At the TM level, tetragonal MgTiN$_2$ (space group I4$_1$/amd) shows a formation energy from the elements of -1.4 eV per atom. At the DFT-PBEsol level, tetragonal Cu$_5$AgSe (space group P4/mmm) (remark: without LO-TO splitting) shows a maximum zone-center phonon frequency (no LO-TO splitting) of 222 cm-1. According to HSE06+D3, monoclinic Al$_2$GaTe$_3$ (space group C2/m) has a calculated E$_g$ of 2.0 eV. At the DFT-PBEsol level, monoclinic NiV$_2$S$_4$ (space group C2/m) shows a Θ$_D$ (elastic) of 518.1 K. According to DFT-r2SCAN, VFe4AlSi2 (space group R3m) (R3m order with 25% unlike pairs) has a density ρ of 6.920 g/cm3, a mean nearest-neighbour (NN) spacing of 2.356 Å, an a of 3.925 Å and a c-axis length of 38.58 Å. Experimentally, unstrained Sr2CuWO6 (I4/m) has a volume of 12.40 Å³/atom (diffraction). At the DFT-r2SCAN level, double perovskite Sr$_2$CuWO$_6$ ((100) plane strained biaxially by +1.5%) shows an average volume per atom of 13 Å³/atom. At the HSE06+D3 level, rhombohedral ScHI$_2$ (space group R3m) (strained +3% in shear between [1$\bar{1}$00] and [0001]) shows a mean nearest-neighbour (NN) spacing of 2.576 Å, a minimum first-shell distance around I of 2.963 Å and a maximum distance from I to its first-shell neighbors of 2.969 Å. According to PBEsol+DMFT, trigonal Zr$_2$Ni$_4$GaSb (space group P$\bar{3}$m1) (-2% [1$\bar{1}$00] uniaxial strain) has a calculated E$_g$ of 0.0 eV. According to DFT-r2SCAN, 413 MAX phase Ti$_4$AlN$_3$ has a formation energy from the elements of -1.7 eV per atom. According to DFT-PBEsol, tetragonal Ti$_4$NbCo$_5$ (space group P4/mmm) has an a of 2.874 Å, a c-axis length of 15.45 Å, a density ρ of 7.535 g/cm3, a mean nearest-neighbour (NN) spacing of 2.517 Å, a minimum first-shell distance around Ti of 2.451 Å and a maximum distance from Ti to its first-shell neighbors of 2.546 Å. At the rev-vdW-DF2 level, monoclinic Ge$_5$Si$_7$C$_4$ (space group Pm) shows a mean density of states in a window of roughly ±0.4 eV centred on E$_F$ of 0.082 states/eV per atom. According to r²SCAN+D3(BJ), trigonal NbW$_3$S$_3$Se$_5$ (space group P3m1) (+2% biaxial strain in (0001), no Poisson relaxation) has a mean density of states in a window of roughly ±0.4 eV centred on E$_F$ of 0.236 states/eV per atom, an elastic strain energy of 11.94 meV per atom and a mean in-plane stress (negative in compression) of 4.786 GPa. According to DFT-HSE06, tetragonal Zr$_8$W (space group I4/mmm) ((001) plane strained biaxially by -1%) has a calculated E$_g$ of 0.0 eV. In the lab, unstrained TiSi (Pnma) shows a band gap of 0 eV (metallic, no gap). At the DFT-HSE06 level, FeB-type TiSi (strained +2.25% in shear between [001] and [010]) shows a calculated E$_g$ of 0.0 eV. According to DFT-HSE06, rhombohedral HgGa$_4$As$_4$S (space group R3m) ((10$\bar{1}$0) plane strained biaxially by +1.2%) has a calculated min. direct gap of 0.935 eV, an elastic strain energy of 2.948 meV per atom and a mean in-plane stress (negative in compression) of 1.736 GPa. At the DFT-r2SCAN level, Ba2La2ZnW2O12 (space group R-3) shows a formation energy from the elements of -3.0 eV per atom. At the DFT-PBEsol level, orthorhombic Y$_2$Cu$_3$RhB$_4$C$_2$ (space group C222) shows an average volume per atom of 11 Å³/atom. At the HSE06+BSE level, 4H-SnS$_2$ (space group P6$_3$mc) (+2% [11$\bar{2}$0] uniaxial strain) shows a median optical transition energy of 5.548 eV. According to rev-vdW-DF2, TaTi3Se6Te2 (space group P-6m2) has a formation energy from the elements of -0.8 eV per atom. According to PET-MAD-S 1.6 (machine-learned potential), LaAg2Sn2 (space group I4/mmm) has an average volume per atom of 25 Å³/atom. According to DFT-PBEsol, monoclinic Zn$_2$Cd$_2$S$_2$SeTe (space group C2) has a threshold energy for strong absorption (10 per micrometer) of 2.527 eV, a power reflection coefficient at 589 nm of 25.53 %, an index of refraction n for 589 nm light of 3.023, a 589 nm extinction coefficient of 0.230, an index of refraction n for 193 nm light of 2.022 and a 193 nm extinction coefficient of 1.922. According to DFT-PBEsol, monoclinic LiSeAsO (space group Cm) has an average volume per atom of 18 Å³/atom. According to r²SCAN+D3(BJ), InGa7Te3Se5 (space group P3m1) has a formation energy from the elements of -0.5 eV per atom. At the DFT-r2SCAN level, orthorhombic Ir$_3$RuO$_8$ (space group Immm) shows a mean density of states in a window of roughly ±0.4 eV centred on E$_F$ of 0.457 states/eV per atom. According to r²SCAN+D3(BJ), monoclinic C$_3$ClN (space group P2$_1$/m) (under an applied pressure of 4.5 GPa) has an average volume per atom of 14 Å³/atom. According to HSE06+D3(BJ), CrF5 (space group C2/m) (on the lattice of MoF5) has a net spin moment of 0.2 μB/atom. According to DFT-PBEsol, tetragonal Sr$_2$Pd$_4$As$_3$Pb (space group P$\bar{4}$m2) ((110) plane strained biaxially by -1.5%) has a mean density of states in a window of roughly ±0.2 eV centred on E$_F$ of 0.542 states/eV per atom and a mean in-plane stress (negative in compression) of -1.714 GPa. At the DFT-PBEsol level, RhIn2 (space group Fm-3m) shows a compression modulus of 109 GPa. According to HSEsol, cubic Ba$_2$TiSnO$_6$ (space group Fm$\bar{3}$m) has a calculated E$_g$ of 4.4 eV. According to DFT-PBEsol, rhombohedral Zn$_2$Ga$_3$AlO$_8$ (space group R$\bar{3}$m) has an average volume per atom of 10 Å³/atom. At the DFT (LDA) level, PbSi6C3 (space group R3m) shows a mean density of states in a window of roughly ±0.2 eV centred on E$_F$ of 0.158 states/eV per atom. In the lab, SrFeO3 (Pm-3m) shows a saturation moment per atom of 0.7 μB (in a saturating field, 4 K, pulsed-field magnetization along [111]). According to DFT-PBEsol, cubic perovskite SrFeO3 (space group Pm-3m) (spins parallel) has a net spin moment of 0.7 μB/atom.